Calculated properties

Within HSE06, a (001)-oriented Au1 Cs1 S1 Se2 surface (C2/c) (3.5 Å thick film) is found to have an average nearest-neighbor distance of 2.565 angstrom, an extent of the slab's atomic coordinates along the surface normal of 2.609 angstrom and a min. internuclear distance of 2.222 angstrom.

Ba1 Ge1 Te3 (P-1) was studied in PBEsol, where its formation energy per atom equals -0.67 eV atom⁻¹.

Experimentally, Ca1 O3 Sn1 (Pnma) has a = 3.92 Å (perovskite, cubic or pseudocubic cell, on the paper's own axes). Within r2SCAN, Ca1 O3 Sn1 (Pnma) is found to have an a of 5.684 angstrom, a b lattice parameter of 7.894 angstrom and a unit-cell parameter c of 5.513 angstrom.

Ta3 W1 (P4/mmm) was studied in HSE06, where its ΘD (elastic) equals 261.2 K.

B3 Ta1 V1 (Cmcm) was studied in r2SCAN, where its formation energy per atom equals -0.81 eV atom⁻¹.

Within PBEsol, Cu substituting for Au in Ba2Pd4AuGe3 (P-4m2) (1 in 4) is found to have a substitution energy of 0.37 eV.

Pb substituting for Hf in Ga1 Hf2 N1 (R-3m) (substitution level 1/14) was studied in PBEsol, where its DOS within ~0.4 eV of EF equals 0.361 states/eV per atom.

Within rev-vdW-DF2, As1 Bi5 Pd6 Sb2 (P1) (mid pair) is found to have a DOS within ~0.4 eV of EF of 0.461 states/eV per atom.

Within r2SCAN, a neutral Ti interstitial in ScZrTi2P2 (I4mm) (30-atom cell) is found to have a maximum host-atom displacement of 0.407 angstrom.

In experiments on Ba2 Bi1 O6 Ta1 (R-3), the band gap is 3.2 eV (film, 40 nm, optical absorption). Ba2 Bi1 O6 Ta1 (R-3) was studied in DSH, where its computed largest energy gap near the Fermi level equals 4.303 eV and its computed gap between the highest occupied and lowest unoccupied levels equals 4.303 eV.

Within HSE06, Mn substituting for Ge (site 1 of 2) in GeS2 (Fdd2) (1 in 12) is found to have a total magnetic moment per cell of 3 Bohr magnetons and a highest spin magnetic moment among all atomic sites of 3.388 Bohr magnetons.

Mn substituting for Ge in stannite Cu2ZnGeSe4 (I-42m) (substitution level 1/4) was studied in r2SCANh, where its total magnetic moment per cell equals 3 Bohr magnetons and its highest spin magnetic moment among all atomic sites equals 4.294 Bohr magnetons.